{"compound": "LaLuV₂O₈", "space_group": "I-4m2", "system": "-0.5% biaxial strain in the (001) plane", "method": "r2SCAN+rVV10", "volume [Å³ per atom]": 14}
{"compound": "chalcopyrite MgSiP2", "space_group": "I-42d", "system": "+1% uniaxial strain along [110]", "method": "DFT (r2SCAN)", "volume [Å³ per atom]": 21, "experiment": "unstrained MgSiP2 (I-42d): volume = 20.65 Å³/atom (diffraction)"}
{"compound": "ZnTeO₄", "space_group": "P2/c", "system": "at 12 GPa", "method": "PET-OMat-S+D3(BJ) (machine-learned potential)", "volume [Å³ per atom]": 11}
{"compound": "ordered Ba₀.₅Ca₀.₅", "space_group": "P4/mmm", "method": "hybrid DFT (HSE06)", "volume [Å³ per atom]": 56}
{"compound": "Sc₃Zn₂Ga", "space_group": "P-3m1", "method": "PET-OMat-S (machine-learned potential)", "volume [Å³ per atom]": 19}
{"compound": "TaCo₂P₂", "space_group": "P-3m1", "method": "hybrid DFT (HSE06)", "volume [Å³ per atom]": 13}
{"compound": "Rb₂SrCdCl₆", "space_group": "Fm-3m", "method": "MACE-MPA-0 (machine-learned potential)", "volume [Å³ per atom]": 33}
{"compound": "YGa", "space_group": "Cmcm", "method": "hybrid DFT (HSE06)", "volume [Å³ per atom]": 24, "experiment": "volume = 23.79 Å³/atom (diffraction)"}
{"compound": "ordered PbS₀.₆Se₀.₄", "space_group": "R-3m", "system": "-1.5% uniaxial strain along [0001]", "method": "DFT (PBEsol)", "volume [Å³ per atom]": 27}
{"compound": "Hf₄AgZnN₂", "space_group": "P-6m2", "method": "HISS+SOC", "volume [Å³ per atom]": 16}
{"compound": "magnesium orthosilicate", "space_group": "Imma", "method": "DFT (PBEsol)", "volume [Å³ per atom]": 10, "experiment": "Mg2SiO4 (Pnma): volume = 10.37 Å³/atom (295 K, diffraction)"}
{"compound": "ScCu₂Zn", "space_group": "Fm-3m", "method": "HISS", "volume [Å³ per atom]": 15}
{"compound": "ordered Sn₀.₅Si₀.₅P", "space_group": "I-42d", "method": "SCAN+rVV10", "volume [Å³ per atom]": 21}
{"compound": "CsYHgF6", "space_group": "P312", "system": "+2% uniaxial strain along [0001]", "method": "DFT-LDA", "volume [Å³ per atom]": 21}
{"compound": "MgZnS2", "space_group": "I-42d", "system": "+3% uniaxial strain along [110]", "method": "hybrid DFT (HSE06)", "volume [Å³ per atom]": 22}
{"compound": "elpasolite Cs₂KCuF₆", "system": "-2.4% biaxial strain in the (111) plane", "method": "DFT (r2SCAN)", "volume [Å³ per atom]": 17}